{"compound": "AsB₂P", "space_group": "P-4m2, #115", "system": "-1.5% equibiaxial strain in (100)", "method": "r²SCAN", "volume per atom [Å3/atom]": 12}
{"compound": "cubic perovskite Cl₃CsYb", "space_group": "Pm-3m, #221", "method": "PBEsol", "remark": "doubtful", "volume per atom [Å3/atom]": 30}
{"compound": "As₂CaO₂Sc₂Sr", "space_group": "Pm, #6", "method": "rVV10", "volume per atom [Å3/atom]": 22}
{"compound": "LiSScTe", "space_group": "R-3m, #166", "method": "PBEsol", "volume per atom [Å3/atom]": 22}
{"compound": "CaCl₆Zr", "space_group": "Fm-3m, #225", "method": "PET-MAD-S 1.6 (machine-learned potential)", "volume per atom [Å3/atom]": 35}
{"compound": "Si₂Ta₃Ti", "space_group": "Fmm2, #42", "system": "+0.5% equibiaxial strain in (001)", "method": "PBEsol", "volume per atom [Å3/atom]": 16}
{"compound": "Nb3Au2", "space_group": "I4/mmm", "system": "-2.4% biaxial strain in the (001) plane", "method": "LDA", "volume per atom [Å3/atom]": 17, "experimental value": "unstrained Nb3Au2 (I4/mmm): volume 17.34 Å³/atom (diffraction)"}
{"compound": "AgAl₉NbW", "space_group": "Fmm2, #42", "method": "PBEsol", "volume per atom [Å3/atom]": 16}
{"compound": "Cs₂H₆IrK", "space_group": "Fm-3m, #225", "method": "MACE-MPA-0 (machine-learned potential)", "volume per atom [Å3/atom]": 17}
{"compound": "In2S", "space_group": "Cmcm", "system": "-4.5% biaxial strain in the (001) plane", "method": "SCAN+rVV10", "volume per atom [Å3/atom]": 22}
{"compound": "Ge₃Sn₂", "space_group": "C2/m, #12", "method": "r²SCAN", "volume per atom [Å3/atom]": 27}
{"compound": "CuAu-ordered AsGa₂P", "method": "PET-OMAD-S (machine-learned potential)", "volume per atom [Å3/atom]": 21}
{"compound": "Si", "space_group": "Ia-3", "system": "at 4.5 GPa", "method": "SCC-DFTB (tight binding)", "volume per atom [Å3/atom]": 18, "experimental value": "Si (Ia-3) at ambient pressure: volume 18.26 Å³/atom (diffraction)"}
{"compound": "AgCu₂Ir", "space_group": "P4/mmm, #123", "system": "at 2.5 gigapascals", "method": "HISS", "volume per atom [Å3/atom]": 14}
{"compound": "perovskite potassium zinc fluoride", "method": "PBEsol", "volume per atom [Å3/atom]": 13, "experimental value": "volume 13.29 Å³/atom (diffraction)"}
{"compound": "Cu₃Mo₃Rh₂", "space_group": "P-4m2, #115", "method": "r²SCAN", "volume per atom [Å3/atom]": 14}
{"compound": "Al₃GaSb₄", "space_group": "Pmm2, #25", "method": "r2SCAN+D4", "volume per atom [Å3/atom]": 29}
{"compound": "Ba2SnGe", "space_group": "C2", "method": "HISS", "volume per atom [Å3/atom]": 36}
{"compound": "Cr3Si-type SiTa₃", "method": "optB88-vdW", "volume per atom [Å3/atom]": 17}
{"compound": "BaCd₂O₃", "space_group": "Immm, #71", "method": "PBEsol", "volume per atom [Å3/atom]": 15}
{"compound": "Mo₅Sb₂Ti", "space_group": "P-4m2, #115", "method": "HSEsol", "volume per atom [Å3/atom]": 16}
{"compound": "HgPbSn2S3Se", "space_group": "Pm", "method": "SOGGA", "volume per atom [Å3/atom]": 24}
{"compound": "Mo₅Nb₄Ta₂W", "space_group": "Cm, #8", "method": "HSEsol", "volume per atom [Å3/atom]": 16}
{"compound": "NiGaSn", "space_group": "F-43m", "method": "PBEsol", "volume per atom [Å3/atom]": 17}
{"compound": "In₂N₄ScY", "space_group": "C2/m, #12", "system": "+2.4% equibiaxial strain in (001)", "method": "PBEsol", "volume per atom [Å3/atom]": 13}
{"compound": "Ac₂Cs₂S₃Se", "space_group": "Pm, #6", "method": "PBEsol", "volume per atom [Å3/atom]": 35}
{"compound": "Bi₅O₁₂Ti₂", "space_group": "C2/m, #12", "method": "r²SCAN", "volume per atom [Å3/atom]": 14}
{"compound": "Cl₂GaI", "space_group": "C2/m, #12", "method": "optPBE-vdW", "volume per atom [Å3/atom]": 35}
{"compound": "bismuth tantalate (BiTaO₄)", "space_group": "I4₁/a, #88", "method": "AM05", "volume per atom [Å3/atom]": 13, "experimental value": "BiTaO4 (Pnna): volume 13.72 Å³/atom (diffraction)"}
{"compound": "Al₂CuPt₂", "space_group": "P3m1, #156", "method": "r²SCAN", "volume per atom [Å3/atom]": 16}
{"compound": "As₂BaCu₂Sr", "space_group": "P-3m1, #164", "method": "r2SCAN+SOC", "volume per atom [Å3/atom]": 24}
{"compound": "HfSe₂SnTe₂", "space_group": "P-3m1, #164", "system": "uniaxial strain ∥ [0001]: -2.4%", "method": "rev-vdW-DF2", "volume per atom [Å3/atom]": 28}